Calculated properties

With r2SCAN, we obtain for In2GaPBi2 (I-4m2, tetragonal) (in the unit cell of In2GaPSb2) a bulk modulus of 60 GPa.
With PBEsol, we obtain for La3TiO4Cl5 (Pnma) (-1% biaxial strain in the (100) plane) an electron effective mass of 2.15 electron masses.
With TM, we obtain for ZrC12 (Fm-3m) (on the lattice of ZrB12) a calculated band gap of 0.00 eV.
With r2SCAN, we obtain for IrCo3Ni (Imm2, orthorhombic) ((010)-plane biaxial strain: -2%) a magnetic moment of 0.00 μB per atom.
With r2SCAN, we obtain for LaN2 (Fm-3m, cubic) a volume of 16.6 Å³ per atom.
With r2SCAN, we obtain for V4Re (I4/m, tetragonal) (in the unit cell of Ta4Re) a density of states within about 0.2 eV of the Fermi level of 1.456 states/eV per atom.
With HSE06, we obtain for CoNiP (P4/nmm, tetragonal) (remark: doubtful: the average over energy may be far from the value at the Fermi level itself, and can even change the other way) a density of states within about 0.2 eV of the Fermi level of 0.072 states/eV per atom.
With PET-OMat-S (machine-learned potential), we obtain for Mn3Fe3Co2Pd2 (P4mm, tetragonal) a lowest optical phonon at the zone centre (negative if imaginary) of 67.77 cm⁻¹.
With LDA, we obtain for Nb3Ru (Pm-3n, cubic) a reflectance at 589 nm of 69.65 %, a refractive index at 589 nm of 3.848, an extinction coefficient at 589 nm of 5.216, a refractive index at 193 nm of 1.124 and an extinction coefficient at 193 nm of 2.879.
Calculations on CdCN2 (R-3m) (-2.4% biaxial strain in the (0001) plane) with PET-OMat-S (machine-learned potential) yield a volume of 13.3 Å³ per atom. As measured, unstrained CdCN2 (R-3m) has a volume of 13.10 Å³/atom (diffraction).
With PBEsol+DMFT, we obtain for W7Ni (I4/mmm, tetragonal) a calculated band gap of 0.00 eV.
With r2SCAN, we obtain for MgIn2Se2S2 (C2, monoclinic) a bulk modulus of 34 GPa.
With r2SCAN, we obtain for Cu2InGa4 (C2/m) (+3% biaxial strain in the (100) plane, other dimensions held) (remark: doubtful) an energy relative to the unstrained cell of 14.43 meV/atom.
Calculations on He (Im-3m, cubic) (P = 2 GPa) with r2SCAN+D3(BJ) yield a volume of 10.2 Å³ per atom.
Calculations on MgGeTeO6 (P312) with PBEsol yield a lowest optical phonon at the zone centre (negative if imaginary) of 149.0 cm⁻¹, a mean electronic relative permittivity of 3.743, a long-wavelength refractive index (mean over directions) of 1.935 and a birefringence (extraordinary less ordinary index) of -0.206.
With HSE06, we obtain for Mg4Bi2O (I4/mmm, tetragonal) a calculated band gap of 0.25 eV.